{"compound": "SnPbGe2Se4", "space_group": "Pm", "system": "neutral Cu interstitial, 32-atom cell, from the pure elements", "method": "rVV10", "ΔEf [eV]": 0.88}
{"compound": "NiAs-type NiTe", "space_group": "P63/mmc", "method": "WC", "average DOS within approximately ±0.2 eV of the Fermi level [states/eV per atom]": 0.640}
{"compound": "yavapaiite-type BaMoP2O8", "method": "GGA-PBEsol", "calculated band gap Eg [eV]": 0.00}
{"compound": "orthorhombic Ag1 Ga1 S1 Se1", "space_group": "I212121", "method": "GGA-PBEsol", "E_f [eV/atom]": -0.46}
{"compound": "AuTe2I", "space_group": "Pmma", "method": "GGA-PBEsol", "V/N [Å^3/atom]": 29.9, "lab value": "volume 30.24 Å³/atom (diffraction)"}
{"compound": "TiS2", "space_group": "P-3m1", "method": "PET-OMat-S (machine-learned potential)", "remark": "doubtful: it includes the strain energy of another functional's geometry", "E_f [eV/atom]": -1.26, "lab value": "formation enthalpy -400.8 kJ/mol (298.15 K)"}
{"compound": "rhombohedral As1 I1 Mg2", "space_group": "R3m", "method": "PBE+D3(BJ)", "remark": "doubtful", "hole effective mass mh* harmonically averaged over directions [m0]": 0.296}
{"compound": "tetragonal diiron arsenide", "system": "(100) slab, 5.5-Å-thick slab", "method": "DFT-LDA", "remark": "doubtful: it includes the strain energy of another functional's geometry", "surface energy [J m-2]": 2.12}
{"compound": "trigonal Al2 Ca1 Si2", "space_group": "P-3m1", "system": "(11-20) slab, 4.2-Å-thick slab", "method": "PBEsol+D3", "surface energy [J m-2]": 1.14}
{"compound": "rock-salt aluminum nitride", "system": "(001) slab, 6.1-Å-thick slab", "method": "r2SCAN meta-GGA", "VBM depth below vacuum [eV]": 5.03, "lab value": "AlN (P63mc): ionisation energy 9.5 eV (air-exposed epitaxial film, unchanged after sputter and anneal, synchrotron ARUPS)"}
{"compound": "orthorhombic Ge1 Mg4 O8 Si1", "space_group": "Ima2", "system": "copper on the magnesium site (site 1 of 4), 1 of 8 replaced", "method": "DFT-LDA", "largest local magnetic moment (spin contribution) [μB]": 0.597}
{"compound": "InAl5N6", "space_group": "R3", "system": "neutral N vacancy (site 4 of 4), 24-atom cell", "method": "HSE03", "remark": "doubtful: the moment doesn't fit the electron count, so bands are partly filled on this k-mesh", "calculated widest DOS gap near the Fermi level EF [eV]": 2.762, "calculated gap between the highest occupied and lowest unoccupied levels [eV]": 0.000, "cell spin magnetic moment [μB]": 0.750, "largest local magnetic moment (spin contribution) [μB]": 0.049}